Calculated properties

## PtGeSeTe (R3m, #160)
MACE-MPA-0 (machine-learned potential) results
formation energy from the elements: -0.12 eV atom⁻¹

## NbRuPb2O6 (P4/mmm, #123), +2% biaxial strain in the (001) plane
MACE-MPA-0 (machine-learned potential) results
volume: 13.8 Å^3/atom

## delafossite InCuO2 (R-3m, #166)
revPBE results
volume: 14.8 Å^3/atom
experimental value: volume 13.60 Å³/atom (diffraction)

## Ni4Pt3CoSi8 (Cm, #8)
GGA-PBEsol results
D(E) averaged from about 0.4 eV below to about 0.4 eV above EF: 0.283 states/eV per atom

## ordered Ta0.5Nb0.5As0.5P0.5 (Imm2, #44), -1.2% biaxial strain in the (010) plane
PET-OMAD-S (machine-learned potential) results
E(ε) − E(0): 3.687 meV atom⁻¹
average in-plane normal stress (+ tensile, − compressive): -2.994 GPa

## CuBaAs (P63/mmc, #194), at 1 GPa
SCAN results
D(E) averaged from about 0.2 eV below to about 0.2 eV above EF: 0.075 states/eV per atom

## NbTa2P3 (P-62m, #189)
GGA-PBEsol results
volume: 15.5 Å^3/atom

## Co3Fe3Si2 (R3m, #160), +1% biaxial strain in the (0001) plane
LDA results
net spin moment: 1.22 Bohr magnetons per atom
experimental value: unstrained Fe1.5Co1.5Si (alloy, Fm-3m): saturation moment per atom 1.405 μB (1.8 K, SQUID magnetometry)

## inverse perovskite InSc3C
r²SCAN results
VRH shear modulus G: 88.59 GPa
VRH Young's modulus: 206.8 GPa
C11: 225.4 GPa
C12: 42.46 GPa
C44: 86.70 GPa
VRH Poisson's ratio: 0.167

## Mo2AlAgO8 (P2, #3), -4.5% biaxial strain in the (001) plane, other dimensions held
MACE-MPA-0 (machine-learned potential) results
E(ε) − E(0): 46.36 meV atom⁻¹
average in-plane normal stress (+ tensile, − compressive): -16.07 GPa

## Li6PBi (P-6m2, #187), -0.75% biaxial strain in the (0001) plane
GW (G0W0@PBE) results
computed band gap: 0.78 eV

## Ni3CoSiGe3 (Pm, #6)
LDA results
remark: doubtful: it includes the strain energy of another functional's geometry
formation energy from the elements: -0.35 eV atom⁻¹

## Rh3YC (Pm-3m, #221), +1.5% uniaxial strain along [111]
PET-OMAD-S (machine-learned potential) results
remark: without LO-TO splitting
maximum zone-center phonon frequency (no LO-TO splitting): 365 cm-1

## SbB6N7 (Fmm2, #42)
LDA results
remark: doubtful: it includes the strain energy of another functional's geometry
formation energy from the elements: -0.87 eV atom⁻¹

## CoVSi (F-43m, #216)
GGA-PBE results
volume: 13.3 Å^3/atom
experimental value: CoVSi (Pnma): volume 12.23 Å³/atom (293 K, diffraction)

## Li2CdSnS4 (Pmn21), +1.2% biaxial strain in the (001) plane
GGA-PBEsol results
harmonic mean of the directional hole effective masses: 0.585 m₀
E(ε) − E(0): 1.443 meV atom⁻¹
average in-plane normal stress (+ tensile, − compressive): 0.850 GPa

## ordered InP0.5As0.25Sb0.25 (R3m, #160)
SevenNet-l3i5 (machine-learned potential) results
formation energy from the elements: -0.17 eV atom⁻¹

## NbFeAs2Cl2 (P-6m2, #187), +2% biaxial strain in the (0001) plane
r2SCAN+rVV10 results
net spin moment: 0.34 Bohr magnetons per atom

## ScRbH4 (I-4m2, #119)
GGA-PBEsol results
electron effective mass m*: 0.78 m₀

## Sr2HfTiO6 (P4/mmm), +1.5% biaxial strain in the (001) plane
GGA-PBE results
volume: 13.5 Å^3/atom

## TiZrSnBaO6 (F-43m, #216)
MACE-MPA-0 (machine-learned potential) results
lowest optical phonon frequency at Γ (imaginary shown as negative): -149.4 cm-1

## FeNa2RbO3 (Pnma, #62)
r²SCAN results
net spin moment: 0.00 Bohr magnetons per atom

## ordered In0.25Ga0.25Al0.5Sb (P-4m2, #115)
r²SCAN results
volume: 30.5 Å^3/atom

## cubic perovskite AlLaO3, -1.2% biaxial strain in the (111) plane
GGA-PBEsol results
electron effective mass m*: 0.51 m₀